First-principles data

IrTe2 in P-3m1, +3% biaxial strain in the (0001) plane by optB88-vdW → DOS near E_F (about ±0.2 eV) 0.729 states/eV per atom, ⟨v_F⟩ 4.436 10⁵ m/s, E_strain 20.75 meV atom⁻¹, mean biaxial stress (tension positive) 3.999 GPa
lithium titanium vanadium fluoride (Li₆TiV₂F₁₈) in C2 by PBE+U → largest atomic spin magnetic moment 0.980 Bohr magnetons
O₅SbTa in I4mm, 5 GPa by PBE → length of lattice vector a 5.312 angstrom, c-axis lattice parameter 9.019 angstrom, density ρ 4.995 g/cm³, mean nearest-neighbour (NN) spacing 1.893 angstrom, smallest first-neighbour distance of tantalum 1.840 angstrom, maximum first-shell bond length around tantalum 1.919 angstrom
Bi₃BrSe₄ in C2/m, uniaxially strained by +1.6% along [010] by PBEsol → maximum first-shell bond length around selenium 2.847 angstrom, ⟨ε_⊥⟩ -0.473 %
tungsten sulfide (WS₂) in Fd3̄m by TPSS (remark: doubtful: it includes the strain energy of another functional's geometry) → enthalpy of formation -0.4 eV per atom; vs experiment: WS2 (P63/mmc): formation enthalpy -259.4 kJ/mol (thermochemical tables)
Fe₄STe₃ in Pmm2 by PW91 → DOS near E_F (about ±0.2 eV) 0.713 states/eV per atom, spin polarisation near the Fermi level -11.36 %, largest atomic spin magnetic moment 1.915 Bohr magnetons
magnesium cadmium zinc oxide (Mg₂CdZnO₄) in P3m1, +3.6% biaxial strain parallel to (112̄0) by PBE (remark: without LO-TO splitting) → top zone-centre optical mode 567 cm-1
hafnium nitride (HfN) in P6₃/mmc, uniaxially strained by +1.6% along [0001] by r2SCAN (remark: doubtful) → ⟨v_F⟩ 6.719 10⁵ m/s
lanthanum titanium gallium oxide (La₂TiGaO₆) in P4/mmm, 5 GPa by PBEsol → DOS at the Fermi level 0.350 states/eV per atom, largest atomic spin magnetic moment 0.310 Bohr magnetons
lithium niobium iron oxide (Li₄NbFe₃O₈) in C2/m by r2SCAN → largest atomic spin magnetic moment 3.920 Bohr magnetons
lead hafnium zirconium oxide (Pb₂HfZrO₆) in R3m, uniaxially strained by -0.5% along [112̄0] by PBEsol (remark: doubtful) → conduction-band effective mass 0.34 m0
zirconium sulfide (ZrS₂) in I4₁/amd by PBE+D3(BJ) → cell volume per atom 23 Å³/atom
O₄SiZr in P4̄m2, 3 GPa by GW (G0W0@PBE) → computed smallest valence-to-conduction band gap at the same k-point 3.613 eV
neodymium nickel oxide (Nd₂NiO₄) in I4/mmm by PBE (remark: not the ground state; doubtful) → DOS near E_F (about ±0.2 eV) 0.512 states/eV per atom, spin polarisation near the Fermi level 49.40 %
C₂NbSi in P3m1, (0001) plane strained biaxially by -2.4%, remaining dimensions unchanged by PBEsol → DOS near E_F (about ±0.2 eV) 0.275 states/eV per atom
C₄GeSi₄Sn in P3m1 by LDA (remark: doubtful) → DOS near E_F (about ±0.2 eV) 0.196 states/eV per atom
CrTi3ZrN5 in I4mm by AM05 → computed bandgap energy 0.0 eV
Al₂As₂PSb in Imm2 by SCAN (remark: doubtful: it includes the strain energy of another functional's geometry) → enthalpy of formation -0.2 eV per atom
simple cubic Bi by PBEsol → DOS near E_F (about ±0.2 eV) 0.563 states/eV per atom
LiAlO2 in Pna21 by PBEsol → static relative permittivity 6
B2 AlNi in Pm3̄m, +0.75% biaxial strain parallel to (111) by PET-MAD-S 1.6 (machine-learned potential) → E_strain 1.388 meV atom⁻¹, mean biaxial stress (tension positive) 2.528 GPa
CMn₄MoSi in Cmc2₁ by PBE → magnetic moment 0.3 μB/atom
Mo4S3Se5 in Cm by PBE+D3(BJ) → computed smallest valence-to-conduction band gap at the same k-point 1.191 eV
C₅GeSi₄ in I4̄, uniaxially strained by -1% along [110] by PBEsol → cell volume per atom 11 Å³/atom